Calculated properties

ordered W0.5Mo0.5Te2 (space group P-6m2) / rev-vdW-DF2 / unit cell dimension a: 3.550 Å / c: 14.11 Å / volumetric mass density: 8.525 g/cm3 / mean nearest-neighbour (NN) spacing: 2.741 Å
Sn2SiGe3 (space group Imm2), +1% biaxial strain in the (001) plane / PBEsol / unit cell dimension a: 4.213 Å / b: 4.233 Å / c: 17.71 Å / volumetric mass density: 5.084 g/cm3 / mean nearest-neighbour (NN) spacing: 2.531 Å / minimum first-shell coordination distance d_min of Ge: 2.474 Å
PdNiSi2 (space group P21/m), +1.5% biaxial strain in the (001) plane / PBEsol / unit cell dimension a: 8.016 Å / b: 3.452 Å / c: 7.851 Å / volumetric mass density: 6.795 g/cm3 / mean nearest-neighbour (NN) spacing: 2.349 Å / minimum first-shell coordination distance d_min of Si: 2.321 Å
ordered W0.5Mo0.5N (space group Pmm2), +4.5% biaxial strain in the (010) plane / PBE / unit cell dimension a: 3.000 Å / b: 2.803 Å / c: 5.204 Å / volumetric mass density: 11.68 g/cm3 / mean nearest-neighbour (NN) spacing: 2.206 Å / minimum first-shell coordination distance d_min of N: 2.185 Å
t-ZrO2, -3.6% biaxial strain in the (110) plane / PBE / unit cell dimension a: 3.585 Å / c: 5.090 Å / volumetric mass density: 6.262 g/cm3 / mean nearest-neighbour (NN) spacing: 2.079 Å / minimum first-shell coordination distance d_min of O: 2.079 Å / first-shell O bond distance (max.): 2.079 Å; vs expt.: unstrained ZrO2 (tetragonal, P42/nmc): a = 5.11 Å (face-centred fluorite-type cell), density 6.09 g/cm³ (ceramic, Y2O3-stabilised)
InGaSeS (space group P3m1), at 3 GPa / PBE+D3(BJ) / unit cell dimension a: 3.738 Å / c: 15.51 Å / volumetric mass density: 5.230 g/cm3 / mean nearest-neighbour (NN) spacing: 2.480 Å / minimum first-shell coordination distance d_min of In: 2.493 Å / first-shell In bond distance (max.): 2.587 Å
ordered Sn0.125Si0.875C (space group R3m) / PBE / unit cell dimension a: 3.156 Å / c: 62.22 Å / volumetric mass density: 3.818 g/cm3 / mean nearest-neighbour (NN) spacing: 1.903 Å / minimum first-shell coordination distance d_min of Si: 1.854 Å / first-shell Si bond distance (max.): 1.927 Å
TiTaNi2Al4 intermetallic (space group Pmm2) / PBEsol / unit cell dimension a: 2.888 Å / b: 4.358 Å / c: 9.057 Å / volumetric mass density: 6.616 g/cm3 / mean nearest-neighbour (NN) spacing: 2.545 Å / minimum first-shell coordination distance d_min of Al: 2.437 Å
zirconium titanium niobium nitride ZrTi4Nb3N8 (space group R3m), +1% uniaxial strain along [0001] / LDA / unit cell dimension a: 3.014 Å / c: 60.34 Å / volumetric mass density: 7.066 g/cm3 / mean nearest-neighbour (NN) spacing: 2.125 Å / minimum first-shell coordination distance d_min of N: 2.085 Å / first-shell N bond distance (max.): 2.231 Å
MnFeCo2Ni4 intermetallic (space group Pmm2), -0.5% uniaxial strain along [001] / PBEsol / unit cell dimension a: 3.484 Å / b: 3.497 Å / c: 6.956 Å / volumetric mass density: 9.081 g/cm3 / mean nearest-neighbour (NN) spacing: 2.449 Å / minimum first-shell coordination distance d_min of Co: 2.439 Å
hafnium zirconium titanium nitride HfZr3Ti2N6 (space group Amm2), +1.5% biaxial strain in the (001) plane / r2SCAN / unit cell dimension a: 4.552 Å / b: 4.551 Å / c: 13.36 Å / volumetric mass density: 7.583 g/cm3 / mean nearest-neighbour (NN) spacing: 2.171 Å / minimum first-shell coordination distance d_min of N: 2.118 Å
In2B3As5 (space group Fmm2), at 0.5 GPa / rev-vdW-DF2 / unit cell dimension a: 5.857 Å / b: 18.84 Å / c: 6.945 Å / volumetric mass density: 5.518 g/cm3 / mean nearest-neighbour (NN) spacing: 2.136 Å / mean first-shell distance at the As site: 2.051 Å
Zn2CrP2O9 (space group C2) / PBE+U / unit cell dimension a: 12.74 Å / b: 9.230 Å / c: 8.959 Å / ∠(a, c) of the conventional cell: 134.6 deg
monoclinic Ni4B3, -1% biaxial strain in the (001) plane / LDA / unit cell dimension a: 6.198 Å / b: 4.741 Å / c: 7.779 Å / volumetric mass density: 7.929 g/cm3 / mean nearest-neighbour (NN) spacing: 1.953 Å / minimum first-shell coordination distance d_min of Ni: 2.026 Å; vs expt.: Ni4B3 (C2/c): a = 6.428, b = 4.88, c = 7.819 Å (crystal structure refinement, on the paper's own axes); unstrained Ni4B3 (monoclinic, C2/c): density 7.43 g/cm³ (theoretical density)
ZrTi5N6 (space group C2/m) / r2SCAN / unit cell dimension a: 5.276 Å / b: 9.142 Å / c: 5.275 Å / volumetric mass density: 5.741 g/cm3 / mean nearest-neighbour (NN) spacing: 2.107 Å / ∠(a, c) of the conventional cell: 109.5 deg
LiInO2 (space group P4/nmm), +0.75% biaxial strain in the (001) plane / PBE+D3(BJ) / unit cell dimension a: 3.349 Å / c: 8.325 Å / volumetric mass density: 5.470 g/cm3 / mean nearest-neighbour (NN) spacing: 1.986 Å / minimum first-shell coordination distance d_min of In: 1.974 Å / first-shell In bond distance (max.): 2.400 Å
wurtzite GaN, at 7.5 GPa / PBE / unit cell dimension a: 3.176 Å / c: 5.174 Å / volumetric mass density: 6.152 g/cm3 / mean nearest-neighbour (NN) spacing: 1.942 Å / minimum first-shell coordination distance d_min of N: 1.942 Å / first-shell N bond distance (max.): 1.949 Å; vs expt.: GaN (hexagonal, P63mc) at ambient pressure: a = 3.19, c = 5.18 Å, density 6.1 g/cm³ (293 K)
WSe3 (space group P4/ncc) / r2SCAN / unit cell dimension a: 6.193 Å / c: 12.54 Å / volumetric mass density: 5.813 g/cm3 / mean nearest-neighbour (NN) spacing: 2.350 Å / shortest W nearest-neighbor distance: 2.240 Å
gold silver telluride AuAgTe4 (space group P2/c), -0.75% uniaxial strain along [010] / r2SCAN / unit cell dimension a: 9.031 Å / b: 4.583 Å / c: 10.27 Å / volumetric mass density: 7.692 g/cm3 / mean nearest-neighbour (NN) spacing: 2.711 Å / minimum first-shell coordination distance d_min of Te: 2.685 Å; vs expt.: AuAgTe4 (P2/c): b = 4.478 Å (X-ray structure refinement, on the paper's own axes); unstrained AuAgTe4 (sylvanite, P2/c): density 8.16 g/cm³
As4SeO (space group Pc), at 4 GPa / rev-vdW-DF2 / unit cell dimension a: 6.064 Å / b: 10.42 Å / c: 3.726 Å / volumetric mass density: 5.847 g/cm3 / mean nearest-neighbour (NN) spacing: 2.279 Å / minimum first-shell coordination distance d_min of O: 1.735 Å
Ag3Cu3Sn2 (space group Pm), -0.8% uniaxial strain along [001] / PBEsol / unit cell dimension a: 7.591 Å / b: 4.497 Å / c: 7.594 Å / volumetric mass density: 9.687 g/cm3 / mean nearest-neighbour (NN) spacing: 2.738 Å / minimum first-shell coordination distance d_min of Sn: 2.749 Å
α-SnO (space group P4/nmm), -3% biaxial strain in the (001) plane / PBE+D3(BJ) / unit cell dimension a: 3.723 Å / c: 4.817 Å / volumetric mass density: 6.700 g/cm3 / mean nearest-neighbour (NN) spacing: 2.216 Å / minimum first-shell coordination distance d_min of O: 2.216 Å / first-shell O bond distance (max.): 2.216 Å; vs expt.: unstrained SnO (litharge type (B10), P4/nmm): a = 3.796 Å; unstrained SnO (tetragonal, P4/nmm): density 6.446 g/cm³ (273 K)
Y2BiO2 (space group I4/mmm) / PBEsol / unit cell dimension a: 3.837 Å / c: 13.35 Å / volumetric mass density: 7.078 g/cm3 / mean nearest-neighbour (NN) spacing: 2.471 Å / minimum first-shell coordination distance d_min of Y: 2.209 Å / first-shell Y bond distance (max.): 2.209 Å; vs expt.: a = 3.872, c = 13.261 Å (ThCr2Si2 type, polycrystal, nominal O content x = 1.5, excess interstitial O, powder XRD Rietveld)
ordered AlP0.6As0.4 (space group I-4m2) / PBE / unit cell dimension a: 3.959 Å / c: 27.94 Å / volumetric mass density: 2.865 g/cm3 / mean nearest-neighbour (NN) spacing: 2.417 Å
Fe2Co3Au3 intermetallic (space group Pmmm), at 16 GPa / PBE / unit cell dimension a: 3.704 Å / b: 3.731 Å / c: 7.449 Å / volumetric mass density: 14.19 g/cm3 / mean nearest-neighbour (NN) spacing: 2.566 Å / minimum first-shell coordination distance d_min of Fe: 2.535 Å
tantalum tungsten molybdenum carbide Ta2W2MoC5 (space group C2), at 8 GPa / PBEsol / unit cell dimension a: 6.354 Å / b: 5.064 Å / c: 6.497 Å / volumetric mass density: 14.07 g/cm3 / mean nearest-neighbour (NN) spacing: 2.173 Å
Hf3TiS8 (space group I-42m) / PBEsol / unit cell dimension a: 6.095 Å / c: 12.66 Å / volumetric mass density: 5.931 g/cm3 / mean nearest-neighbour (NN) spacing: 2.424 Å / minimum first-shell coordination distance d_min of Hf: 2.488 Å / first-shell Hf bond distance (max.): 2.639 Å
zinc iron gallium oxide Zn2FeGaO5 (space group P63/mmc) / PBE+U / unit cell dimension a: 3.257 Å / c: 22.80 Å
hafnium zirconium titanium oxide Hf2ZrTiO8 (space group Cmmm) / PBEsol / unit cell dimension a: 6.737 Å / b: 6.739 Å / c: 6.303 Å / volumetric mass density: 7.243 g/cm3 / mean nearest-neighbour (NN) spacing: 2.015 Å / minimum first-shell coordination distance d_min of Zr: 2.070 Å
ordered CuTe0.5Se0.5 (space group P-6m2), -1% biaxial strain in the (0001) plane / PBE / unit cell dimension a: 4.012 Å / c: 5.438 Å / volumetric mass density: 7.311 g/cm3 / mean nearest-neighbour (NN) spacing: 2.641 Å / minimum first-shell coordination distance d_min of Te: 2.717 Å / first-shell Te bond distance (max.): 2.717 Å
Ga2AlPAs2 (space group Cm), +1% biaxial strain in the (001) plane / PBEsol / unit cell dimension a: 13.25 Å / b: 3.995 Å / c: 5.555 Å / volumetric mass density: 4.340 g/cm3 / mean nearest-neighbour (NN) spacing: 2.401 Å / minimum first-shell coordination distance d_min of Ga: 2.362 Å
Hf3ZrS6Se2 (space group Pm), +1.5% biaxial strain in the (001) plane / PBE+D3(BJ) / unit cell dimension a: 6.393 Å / b: 3.696 Å / c: 11.62 Å / volumetric mass density: 5.911 g/cm3 / mean nearest-neighbour (NN) spacing: 2.572 Å / minimum first-shell coordination distance d_min of Zr: 2.553 Å